[HSEsol] MgZnSi (space group P6_3/mmc): computed band gap = 0.0 eV
[SCAN+rVV10] CdCl2-type CoCl2: computed band gap = 1.9 eV; vs experiment: optical gap 3.35 eV (single crystal, charge-transfer absorption edge)
[mBJ] HgInN3O6 (space group R3): computed band gap = 2.4 eV
[DFT-HSE06] CsRbMg2Bi2 (space group P4mm): computed band gap = 1.0 eV
[HSE06+D3(BJ)] C2I4O2Pt2 (space group C2/c), -0.75% biaxial strain in the (001) plane: computed band gap = 2.6 eV
[HSE06+D3] InGa3Te4 (space group R3m): computed band gap = 0.9 eV
[DFT-HSE06] Mn2As2O7 (space group C2/m), ferromagnetic configuration: computed band gap = 2.6 eV
[DFT-PBEsol] LiLuCl4 (space group I4_1/a): computed band gap = 4.7 eV